Formula	Symmetry	Case	Theory	Remark	Result	experiment
InB7P6As2	P3m1	+1.6% equibiaxial strain in (0001)	rMS-RPBEl	-	DOS near E_F (about ±0.4 eV) 0.113 states/eV per atom	-
Al5In2Sb6As	R3m	-	HSE06	-	calculated E_g (direct) 0.605 eV	-
Zn7Ru	Fm-3m	-	LDA	-	DOS near E_F (about ±0.2 eV) 0.486 states/eV per atom	-
AgScSe2	P-3m1	+1.5% equibiaxial strain in (10-10)	PBEsol	doubtful	electron effective mass m* 0.39 m0	-
Y5SiSe4	I4/m	-	HSE06	doubtful: it includes the strain energy of another functional's geometry	E_f -1.86 eV per atom	-
Pb4Sb6S13	P1	at 1.5 GPa	SG4	-	electron effective mass m* 0.31 m0	-
AlPd6Y2	C2/m	-	MACE-MPA-0 (machine-learned potential)	-	isotropic shear modulus μ (Hill approximation) 26.57 GPa; isotropic Young's modulus in the Voigt–Reuss–Hill (VRH) scheme 73.69 GPa; ν (Hill average) 0.387; longitudinal wave speed c_L in a polycrystal 4.119 km/s; polycrystalline transverse sound velocity 1.768 km/s; Debye temperature from elastic constants 225.7 K	-
LuMn2Sn2	I4/mmm	-3% biaxial strain in the (100) plane	HISS	not the ground state	DOS near E_F (about ±0.2 eV) 0.461 states/eV per atom; maximum spin magnetic moment on a single atom 4.470 μ_B; strain energy 13.76 meV atom⁻¹; mean in-plane stress (negative in compression) -3.316 GPa	-
BF2	P21/c	-	PET-OMat-S+D3(BJ) (machine-learned potential)	-	volume per atom 14.3 Å^3/atom	volume 14.07 Å³/atom (diffraction)
AlAg7	I4/mmm	-	EAM (force field)	-	volume per atom 17.0 Å^3/atom	-
SnHf3	Pm-3n	lattice parameters set to Ta3Sn values	HSE06	-	DOS near E_F (about ±0.2 eV) 0.808 states/eV per atom	-
Cu4PtCo2	Imm2	-	PBEsol+DMFT	-	maximum PM-phase persistent d-shell moment 1.366 μ_B; largest instantaneous d-electron local moment 1.741 μ_B; quasiparticle mass enhancement 3.786	-